Computed values

rock-salt silver bromide by PBE0 → high-frequency dielectric constant ε∞ 4.74; vs observed: electronic permittivity = 4.6 (table mostly at 300 K)
zinc-blende indium phosphide (F-43m) by HSE06+D3 → high-frequency dielectric constant ε∞ 8.87; vs observed: electronic permittivity = 9.6 (table mostly at 300 K)
KTP-type potassium titanyl arsenate by B3LYP → high-frequency dielectric constant ε∞ 3.21
wolframite-type MgMoO4 (P2/c) by r2SCANh → high-frequency dielectric constant ε∞ 4.27
AgInTe2 (I-42d), on the r2SCAN+rVV10 structure by r2SCAN+rVV10 with independent particles and G0W0's gap → high-frequency dielectric constant ε∞ 9.00; vs observed: electronic permittivity = 6.48 (300 K, E perpendicular to [111])
2H-molybdenum diselenide (P63/mmc) by HSE06 → high-frequency dielectric constant ε∞ 10.6; vs observed: electronic permittivity = 17.1 (2H, in the basal plane, infrared reflectivity)
rutile SnO2 (P42/mnm), on the r2SCAN structure by r2SCAN with independent particles and HSE06's gap → high-frequency dielectric constant ε∞ 3.75; vs observed: electronic permittivity = 4 (rutile, directional average)
galena (lead sulfide) (Fm-3m), geometry optimized at the r²SCAN+rVV10 level by r2SCAN+rVV10 with independent particles and G0W0's gap → high-frequency dielectric constant ε∞ 13.3; vs observed: electronic permittivity = 17 (cubic)
hexagonal lithium iodate (P63), r2SCAN-optimized structure by r2SCAN with independent particles and G0W0's gap → high-frequency dielectric constant ε∞ 3.42; vs observed: electronic permittivity = 3.06 (along c, measured optical dielectric tensor)
trirutile zinc tantalate by HSEsol → high-frequency dielectric constant ε∞ 4.72
pyrite iron disulfide (Pa-3) by PBE → high-frequency dielectric constant ε∞ 20.4; vs observed: electronic permittivity = 21.32 (infrared reflectivity oscillator fit)
rock-salt lithium fluoride by HSE06 → high-frequency dielectric constant ε∞ 1.96; vs observed: electronic permittivity = 1.9 (table mostly at 300 K)